revPBE run on Ca(OH)2 (P-3m1) finished: rigidity modulus μ of the isotropic aggregate = 11.8 GPa, polycrystalline elastic modulus E = 27.9 GPa, isotropic Poisson's ratio = 0.180, elastic stiffness c11 = 82.6 GPa, elastic stiffness c12 = 23.6 GPa, elastic stiffness c13 = 0.1 GPa; vs lab value: shear modulus = 20.9 GPa (single crystal, Brillouin scattering), Young's modulus = 38 GPa, Poisson's ratio = 0.225 (portlandite, polycrystal average from single-crystal elastic constants, Brillouin spectroscopy), C11 = 99.28 GPa (portlandite), C12 = 32.1 GPa (single crystal, Brillouin scattering), C13 = 8.4 GPa (portlandite, single crystal, Brillouin spectroscopy)
r2SCANh run on AgGdGe (P-62m, hexagonal) (remark: in its own antiferromagnetic order) finished: net magnetic moment μ = 0.00 Bohr magnetons per atom
HSE06 run on InYBa₂Te₅ (Cmc2₁, orthorhombic) finished: atomic volume = 36.9 Å³ per atom; vs lab value: volume = 35.49 Å³/atom (153 K, diffraction)
r2SCAN run on La2S3 (Pnma) finished: a-axis lattice constant = 7.628 Å, unit cell dimension b = 4.163 Å, unit-cell edge length c = 15.918 Å; vs lab value: a = 7.66, b = 4.22, c = 15.95 Å (diffraction, on the paper's own axes)
rev-vdW-DF2 run on wittichenite Cu₃BiS₃ finished: atomic volume = 18.8 Å³ per atom; vs lab value: volume = 19.26 Å³/atom (diffraction)
r2SCAN0 run on SnAg₂BaS₄ (I222, orthorhombic) finished: atomic volume = 25.3 Å³ per atom; vs lab value: volume = 24.78 Å³/atom (diffraction)
r2SCAN+rVV10 run on diamond-cubic Ge (Fd-3m) finished: calculated VBM–CBM gap = 0.45 eV
LAK run on Al₂MnO₄ spinel finished: rigidity modulus μ of the isotropic aggregate = 90.4 GPa, polycrystalline elastic modulus E = 235 GPa, isotropic Poisson's ratio = 0.302, elastic stiffness c11 = 279 GPa, elastic stiffness c12 = 159 GPa, elastic stiffness c13 = 159 GPa; vs lab value: shear modulus = 88.7 GPa (single crystal, Brillouin scattering), C11 = 271.3 GPa (single crystal, Brillouin scattering), C12 = 164.8 GPa (single crystal, Brillouin scattering)
LDA run on Mo₃Ni₂O₈ (P6₃mc, hexagonal) finished: a-axis lattice constant = 5.681 Å, unit-cell edge length c = 9.496 Å; vs lab value: a = 5.747, c = 9.863 Å (15 K, neutron powder diffraction)
MS2 run on B1 HfC finished: a-axis lattice constant = 4.618 Å; vs lab value: a = 4.641 Å
BLYP run on B1 CaO finished: ε_inf = 3.69; vs lab value: electronic permittivity = 3.28 (square of refractive index, labelled sodium D line)
r2SCAN run on Ti2Ga (P63/mmc) finished: local spin moment on Ti = 1.08 μ_B